Calculations on GaAuHf [#216] with LDA (remark: without LO-TO splitting) yield a highest zone-center phonon of 183 cm⁻¹.
Calculations on CuCNSe [#160] with r2SCAN (remark: without LO-TO splitting) yield a highest zone-center phonon of 2221 cm⁻¹.
In experiments on unstrained GeTe (R3m), the highest zone-centre phonon is 123 cm⁻¹ (Raman). With PET-OMAD-S (machine-learned potential), we obtain for alpha-GeTe [#160] (+1.5% [0001]/[11̄00] shear strain) (remark: without LO-TO splitting) a highest zone-center phonon of 108 cm⁻¹.
With PBEsol, we obtain for Hf4InGeN2 [P-6m2] (remark: without LO-TO splitting) a highest zone-center phonon of 545 cm⁻¹.